Simulation summary

Crystal & Symmetry & System & experiment & Theory & Result \\
\hline
IrMnSi & Pnma & neutral $\mathrm{V_{Ir}}$ defect & - & DFT-r2SCAN & total magnetic moment change ΔM upon vacancy formation 1.07 Bohr magnetons \\
ScNbO4 & C2/c & - & ScNbO4 (P2/c): optical gap 4.8 eV (from a fit with excitons, not a Tauc plot, at room temperature, by diffuse reflectance, on a powder) & DD-r²SCANH with spin-orbit coupling & calculated E$_g$ 5.5 eV \\
NbCrTe$_5$ & P2$_1$/m & scheme: MBD-FI, parts: layers & - & HSE06+MBD-FI (on r²SCAN+rVV10's structures) & E$_{exf}$ (HSE06+MBD-FI) 22.9 meV/Å^2 \\
TiAl$_2$O$_5$ & Cmc2$_1$ & - & TiAl2O5 (Cmcm): formation enthalpy -629.9 kcal/mol (298 K) & r²SCAN+U & ΔE$_f$ -3.3 eV per atom \\